compound & space group & functional & remark & cell volume per atom [A^3/atom] & observed \\
\hline
MoO$_{5}$Zr & #6 & MACE-MPA-0 (machine-learned potential) & - & 14.6 & - \\
ordered W$_{0.5}$Mo$_{0.5}$N & #156 & PET-OMAD-S (machine-learned potential) & - & 11.5 & - \\
wurtzite InN & P63mc & PBE & - & 16.1 & volume = 15.39 Å³/atom (diffraction) \\
CrRu$_{2}$Zr & #123 & PET-OMat-S (machine-learned potential) & - & 15.5 & - \\
MnFeNi & P3m1 & PBEsol & - & 10.2 & - \\
HfPd$_{6}$Th & #194 & r2SCAN & - & 17.2 & - \\
Ge$_{3}$Ir$_{2}$NiPdSi & #6 & LDA & - & 14.5 & - \\
Ba$_{4}$ClF$_{4}$I$_{3}$ & #107 & PBEsol & - & 27.3 & - \\
Ga$_{3}$Na & #225 & MACE-MPA-0 (machine-learned potential) & - & 20.4 & - \\
Zr2Ti2CrN5 & Immm & SevenNet-0 (machine-learned potential) & - & 10.7 & - \\
ordered Mg$_{0.25}$Zn$_{0.25}$Hg$_{0.5}$Te & #82 & PBE & - & 34.6 & - \\
ordered MgS$_{0.5}$Se$_{0.5}$ & #115 & PBE+D3(BJ) & - & 24.0 & - \\
GaP & - & PBEsol & - & 20.6 & volume = 20.24 Å³/atom (diffraction) \\
diamond cubic Si & Fd-3m & PET-OMAD-S (machine-learned potential) & - & 20.1 & volume = 20.02 Å³/atom (300 K, diffraction) \\
GaIn$_{5}$Se$_{6}$ & #8 & PBE+D3(BJ) & - & 28.5 & - \\
ordered Cd$_{0.5}$Zn$_{0.5}$MoO$_{4}$ & #3 & PBEsol & - & 11.7 & - \\
ordered Zr$_{0.5}$Ti$_{0.5}$O$_{2}$ & #13 & BLYP & - & 13.6 & - \\
cubic BaTiO3 & Pm-3m & PBEsol & - & 12.7 & volume = 13.14 Å³/atom (298 K, diffraction) \\
tetragonal HfO$_{2}$ & - & PBEsol & - & 10.9 & HfO2 (P21/c): volume = 11.53 Å³/atom (diffraction) \\
LaYTaNbO8 & C2 & PBEsol & - & 12.8 & - \\
CuInSe$_{2}$ & #160 & PBEsol & - & 24.0 & CuInSe2 (I-42d): volume = 24.24 Å³/atom (diffraction) \\
Li2ZnSiGeO6 & P2 & PBE & - & 13.7 & - \\
MoNb$_{3}$S$_{8}$ & #8 & rev-vdW-DF2 & - & 19.0 & - \\
MgO & - & PET-MAD-S 1.6 (machine-learned potential) & - & 9.3 & volume = 9.34 Å³/atom (296 K, diffraction) \\
GaTe$_{2}$Zr$_{6}$ & #189 & PET-OMat-S (machine-learned potential) & - & 22.0 & - \\
Cd$_{3}$MgO$_{6}$Zn$_{2}$ & #156 & MACE-MPA-0 (machine-learned potential) & - & 14.6 & - \\
CsErS$_{4}$ & #125 & PBEsol & not the ground state & 24.3 & - \\
La$_{5}$LiSi$_{4}$ & #38 & PBE & - & 27.8 & - \\
rhombohedral NaNbO$_{3}$ & #161 & PET-OMat-S (machine-learned potential) & - & 12.6 & volume = 11.93 Å³/atom (84 K, diffraction) \\
AsIn$_{2}$N & #156 & MACE-MPA-0 (machine-learned potential) & - & 21.9 & - \\
gray As & #166 & r2SCAN+D3(BJ) & - & 21.6 & volume = 21.53 Å³/atom (diffraction) \\
Cl$_{6}$CsMg$_{2}$Tl & #187 & PET-OMAD-S (machine-learned potential) & - & 26.2 & - \\